DFT results

Calculations on Ge$_9$Si$_5$ (space group No. 160) with GFN1-xTB (tight binding) (remark: doubtful: the gap is so narrow that the bands may be inverted) yield a directionally averaged hole effective mass (harmonic mean) of 0.117 mₑ.

With PET-OMat-S (machine-learned potential), we obtain for CrHf$_4$NbN$_6$ (space group No. 164) a Voigt–Reuss–Hill shear modulus of 131.3 GPa, an E$_{VRH}$ of 335.8 GPa, a C$_{11}$ of 428.1 GPa, a C$_{12}$ of 152.8 GPa, a C$_{13}$ of 192.4 GPa and a C$_{33}$ of 351.6 GPa.

Calculations on InAg$_7$O$_4$ (space group No. 12) (under an applied pressure of 5 GPa) with DFT (PBE) yield a longest In bond length in the first coordination shell of 2.238 Å and a relative change in volume ΔV/V$_0$ of -8.947 %.

With r²SCAN+D3(BJ), we obtain for trigonal Se (space group P3121) (remark: doubtful) a length of lattice vector a of 4.325 Å. Measurements on Se (P3121) find a = 4.36, c = 4.95 Å (gray (hexagonal)).

Calculations on Mg$_2$CdZn$_5$O$_8$ (space group No. 8) ((001) in-plane biaxial strain of +1%, no out-of-plane cell relaxation) with DFT (PBEsol) yield a directionally averaged hole effective mass (harmonic mean) of 0.650 mₑ, a strain energy of 1.942 meV atom⁻¹ and an average in-plane stress (tensile positive) of 2.734 GPa.

Calculations on manganese telluride (space group No. 194) (ε_[11$\bar{2}$0] = -2%, uniaxial) with DFT-LDA (remark: not the ground state) yield a near-Fermi-level density of states (DOS, window half-width ≈ 0.2 eV) of 1.271 states/eV per atom, an average Fermi velocity of 2.676 10⁵ m/s, a spin polarization near the Fermi level of -48.22 % and a largest single-site spin moment (m$_{max}$) of 3.126 μB. As measured, MnTe (P63/mmc) has an ordered moment of 4.62 μB (for Mn, at 2 K, by neutron diffraction, on a single crystal).

Calculations on GaAlN$_2$ (space group No. 156) with PBE0@PBE yield a theoretical band gap of 4.6 eV.

Calculations on CdFeO$_2$ (space group No. 123) with DFT (PBEsol) yield a mass density of 7.182 g/cc, a mean NN distance of 2.243 Å, a length of lattice vector a of 3.172 Å, a unit-cell parameter c of 4.601 Å and a mean distance d$_{avg}$ of the 6 nearest atoms from the Fe site of 2.262 Å.

With DFT (PBE), we obtain for Mg$_2$SSe (space group No. 156) a mass density of 2.662 g/cc, a mean NN distance of 2.498 Å, a length of lattice vector a of 4.150 Å, a unit-cell parameter c of 6.679 Å and a mean distance d$_{avg}$ of the 4 nearest atoms from the Mg site of 2.530 Å.

With MACE-MPA-0 (machine-learned potential), we obtain for Lu$_4$ZrO$_4$Se$_4$ (space group No. 12) a bulk modulus B of 73 GPa.

Calculations on BST50 (space group No. 8) (biaxially strained by -0.8% in the (010) plane) with DFT (PBEsol) yield a length of lattice vector a of 5.549 Å, a b lattice parameter of 5.608 Å, a unit-cell parameter c of 7.828 Å, a mass density of 5.681 g/cc, a mean NN distance of 2.066 Å and a shortest Ba–X distance (X in the first shell) of 2.732 Å.

Calculations on Rh$_2$Co$_3$Al$_5$ (space group No. 187) with DFT (PBE) yield a mean atomic volume of 14 Å³ per atom.

Calculations on ScGaO$_3$ (space group No. 155) with DFT (PBE) yield a C$_{33}$ of 271.3 GPa, a C$_{44}$ of 69.01 GPa, a ν$_H$ of 0.315, a polycrystalline longitudinal sound velocity of 7.652 km s⁻¹, a shear sound speed (polycrystalline) of 3.978 km s⁻¹ and a Debye characteristic temperature from elastic data of 594.9 K.

Calculations on K$_2$TaNbS$_6$ (space group No. 25) with MACE-MPA-0 (machine-learned potential) yield a mean atomic volume of 25 Å³ per atom.

Calculations on Ni$_3$Al$_4$ (space group No. 166) ([0001]–[1$\bar{1}$00] shear strain: +6.75%) with DFT (PBEsol) yield a mean NN distance of 2.377 Å, a shortest Ni–X distance (X in the first shell) of 2.366 Å and a longest Ni bond length in the first coordination shell of 2.740 Å.

Calculations on a sheet of Hf3ZrSe8 (+6% uniaxial strain along a shortest lattice vector) with DFT (PBE) yield a mean NN distance of 2.675 Å, a geometric thickness (center to center of the outermost atoms) of 3.075 Å, a shortest Se–X distance (X in the first shell) of 2.671 Å, a longest Se bond length in the first coordination shell of 2.744 Å and an in-plane strain perpendicular to the loading direction of -1.236 %.

With DFT (PBEsol), we obtain for a 2D sheet of Bi$_2$Te$_2$Se a conduction band minimum below the vacuum level of 4.6 eV.

With HSE06@PBE, we obtain for a sheet of WMoS4 (+1.5% biaxial strain in its plane) a conduction band minimum below the vacuum level of 3.8 eV.

With PET-OMAD-S (machine-learned potential), we obtain for tantalum ditelluride (space group No. 205) (remark: doubtful: it includes the strain energy of another functional's geometry) a formation enthalpy of 0.1 eV atom⁻¹.

Calculations on spinel CuTi$_2$S$_4$ (biaxially strained by -1% in the (001) plane) with r2SCAN meta-GGA (remark: doubtful) yield a near-Fermi-level density of states (DOS, window half-width ≈ 0.4 eV) of 0.451 states/eV per atom.

Calculations on a 2D sheet of NbW$_2$S$_6$ with DFT (PBEsol) yield a WF of 5.8 eV.

With DFT (PBEsol), we obtain for PbSi$_2$C$_3$ (space group No. 156) a lowest q = 0 optical phonon frequency ν$_{opt}$ (minus sign if imaginary) of 102.8 cm⁻¹.

With DFT (PBE), we obtain for WZ indium phosphide a C$_{33}$ of 120.5 GPa and a C$_{44}$ of 25.96 GPa.

Calculations on a 2D sheet of molybdenum disulfide (+1.6% in-plane biaxial strain) with DFT (PBEsol) yield a conduction band minimum below the vacuum level of 4.4 eV.

With DFT (PBEsol), we obtain for Sc2Hf3C4P (space group R3m) a mass density of 8.796 g/cc, a mean NN distance of 2.309 Å, a length of lattice vector a of 3.301 Å, a unit-cell parameter c of 42.28 Å and a mean distance d$_{avg}$ of the 6 nearest atoms from the P site of 2.626 Å.

Calculations on a 2D sheet of hafnium diselenide with WC yield an ionization potential of 5.6 eV.

Calculations on ScYAl$_2$O$_6$ (space group No. 164) (biaxially strained by -3% in the (0001) plane) with DFT (PBE) yield a mean atomic volume of 11 Å³ per atom.

With DFT (PBE), we obtain for Ba$_2$ZrSnO$_6$ (space group No. 225) a theoretical direct gap E$_g$,dir of 3.745 eV. As measured, BaZr0.5Sn0.5O3 (alloy, Pm-3m) has a band gap of 4.2 eV (UV-vis diffuse reflectance at room temperature).

Calculations on Ti$_2$CSi (space group No. 166) with r2SCAN meta-GGA yield a mean atomic volume of 13 Å³ per atom.

With DFT (PBE), we obtain for NiAs-type SnCu (space group No. 194) (ε_[0001] = -4.5%, uniaxial) (remark: without LO-TO splitting) a highest optical phonon frequency at Γ of 274 cm⁻¹.

With DFT (PBE), we obtain for ZrTiAs2 (space group P3m1) (P3m1 order with 23% unlike pairs) (remark: doubtful: it includes the strain energy of another functional's geometry) a formation enthalpy of -1.0 eV atom⁻¹.

Calculations on half-Heusler IrMnSb (space group F-43m) with DFT (PBE) yield a near-Fermi-level density of states (DOS, window half-width ≈ 0.2 eV) of 0.574 states/eV per atom, an average Fermi velocity of 4.240 10⁵ m/s, a spin polarization near the Fermi level of 24.48 % and a largest single-site spin moment (m$_{max}$) of 3.923 μB.